DFT results

1. iron diantimonide (space group I4/mcm), at the lattice parameters of FeBi2: hybrid DFT (HSE06) computed band gap 0.0 eV [observed: unstrained FeSb2 (marcasite, Pnnm): band gap = 0.03 eV (single crystal, electrical resistivity)]